Computed values

compound	symmetry	system	expt.	theory	remark	result
Cd1 Mg1 O6 Zn4	#8	shear strain of +5.4% between the [001] and [010] directions	-	GGA-PBEsol	-	mean distance to the nearest neighbour 1.981 Å; shortest distance from Zn to its first shell of neighbours 1.937 Å; longest distance from Zn to its first shell of neighbours 1.998 Å
Hg1 Se1 Te1 Zn1	#25	under biaxial strain of +3% in the (001) plane	-	r2SCAN meta-GGA	-	volume 29.3 Å³ per atom
Al1 As6 Ga2 In3	#157	-	-	GGA-PBE	-	lowest optical phonon at the zone centre (negative if imaginary) 47.76 cm⁻¹
nickel digermanide	#64	(001) plane strained biaxially by +2%, remaining dimensions unchanged	-	r2SCAN meta-GGA	-	mean distance to the nearest neighbour 2.509 Å; shortest distance from Ge to its first shell of neighbours 2.509 Å; longest distance from Ge to its first shell of neighbours 3.113 Å
HfZr2N3	C2/m	Immm order	-	GGA-PBEsol	-	volume 11.6 Å³ per atom
ordered Zr₀.₇₅Ti₀.₂₅O₂	#115	-	-	GW (G₀W₀@PBE)	-	calculated smallest direct gap 3.883 eV
Al2 In1 N4 Sc1	#82	ε_[001] = -2.4%, uniaxial	-	GGA-PBEsol	without LO-TO splitting	top optical phonon 672 cm⁻¹
Al1 Se3 Y1	#194	-	-	SevenNet-l3i5 (machine-learned potential)	-	energy of formation -1.25 eV per atom
Ba2 La1 O6 Ta1	#148	under biaxial strain of +1% in the (0001) plane	-	GGA-PBE	-	mean electron mass 0.79 electron masses
Hf2 I1 P1 Si2	#99	-	-	GGA-PBE	-	density 7.886 g/cm³; mean distance to the nearest neighbour 2.685 Å; lattice constant a 3.583 Å; lattice constant c 9.368 Å; mean distance from the I site to its 5 nearest neighbours 3.099 Å
Co2Pt5RuSi8	Cm	-	-	DFT-LDA	doubtful: it includes the strain energy of another functional's geometry	energy of formation -0.73 eV per atom
tin telluride	-	sheet, εyy = +1.5%, other strain components zero, y in-plane and ⊥ shortest lattice vector	-	RPBE	doubtful: the k-points may have missed a band edge, or a crossing of bands	electron affinity 3.22 eV
O8 Pb1 Si1 Ti2	#156	under 3 GPa pressure	-	PBEsol0	-	calculated smallest direct gap 4.321 eV
Cu3 Mg1 O4	#215	-	-	vdW-DF2	-	calculated band gap 0.00 eV
Hf1 N2 Nb1	#187	-	-	GGA-PBE	-	lattice constant a 3.051 Å; lattice constant c 5.557 Å; density 11.10 g/cm³; mean distance to the nearest neighbour 2.229 Å
cubic thorium dioxide	-	shear strain of +1.8% between the [001] and [110] directions	-	PET-MAD-S 1.6 (machine-learned potential)	-	energy relative to the unstrained cell 0.861 meV/atom; shear stress 1.067 GPa
C2 Hf1 Nb1	#227	-	-	BLYP	doubtful: it includes the strain energy of another functional's geometry	energy relative to the R-3m order -0.616 meV/atom
Cd1 S1 Se1 Sn1	#160	-	-	PET-OMat-S (machine-learned potential)	-	volume 32.0 Å³ per atom
Cu1 Ga1 O6 Sn2	#146	-	-	GGA-PBE	-	energy of formation -1.36 eV per atom
Ge2 Ru2 Th1	#139	ε_[110] = +0.8%, uniaxial	-	r2SCAN meta-GGA	-	volume 18.3 Å³ per atom
KMnP2S7	C2	-	-	GGA-PBE	-	volume 25.4 Å³ per atom
Ca1 O6 Sr1 Ti2	#25	under biaxial strain of -1.5% in the (001) plane	-	r2SCANh	-	calculated smallest direct gap 4.012 eV
ordered Hf₀.₆Zr₀.₄S₂	#12	+2% [010] uniaxial strain, lateral dimensions fixed	-	GGA-PBE	doubtful	mean electron mass 0.61 electron masses
Al1 In1 O6 Zn3	#160	-	-	r2SCAN meta-GGA	doubtful: it includes the strain energy of another functional's geometry	energy of formation -1.84 eV per atom
Al1 As1 Ga1 In2 Sb3	#38	shear strain of +5.4% between the [001] and [010] directions	-	GGA-PBEsol	-	mean distance to the nearest neighbour 2.629 Å; shortest distance from In to its first shell of neighbours 2.639 Å; longest distance from In to its first shell of neighbours 2.808 Å
chromium(II) selenide	#194	-	ordered moment 2.9 μB (powder, for Cr, in the basal plane, neutron diffraction)	WC	not the ground state	density of states within about 0.2 eV of the Fermi level 0.725 states/eV per atom; mean Fermi velocity 3.358 10⁵ m/s; spin polarisation near the Fermi level 44.12 %; largest spin moment on one atom 2.904 μB
Re1 V2 W1 Zr2	#12	-	-	SevenNet-l3i5 (machine-learned potential)	-	energy of formation -0.24 eV per atom
O7 Sc1 Si2 Y1	#12	C2 ordering, 67% unlike pairs	-	GGA-PBEsol	-	volume 12.1 Å³ per atom
Pd2GeSi	P21	+1.5% biaxial strain in the (100) plane	-	GGA-PBEsol	-	density of states within about 0.2 eV of the Fermi level 0.287 states/eV per atom; mean in-plane stress, positive in tension 2.260 GPa
HfTiN2	P4/mmm	-	-	GGA-PBEsol	-	elastic constant C13 110.7 GPa; elastic constant C33 655.8 GPa; elastic constant C44 143.6 GPa; Poisson's ratio (Hill average) 0.238; longitudinal speed of sound in a polycrystal 7.283 km/s; transverse speed of sound in a polycrystal 4.268 km/s
C1 N3 Nb2 Ta2	#123	-	-	GGA-PBE	-	density of states within about 0.2 eV of the Fermi level 0.479 states/eV per atom
Mo1 S4 V1	#187	under biaxial strain of +1% in the (0001) plane	-	PBE+D3(BJ)	-	lattice constant a 3.175 Å; lattice constant c 11.78 Å; density 4.445 g/cm³; mean distance to the nearest neighbour 2.377 Å; shortest distance from V to its first shell of neighbours 2.351 Å; longest distance from V to its first shell of neighbours 2.351 Å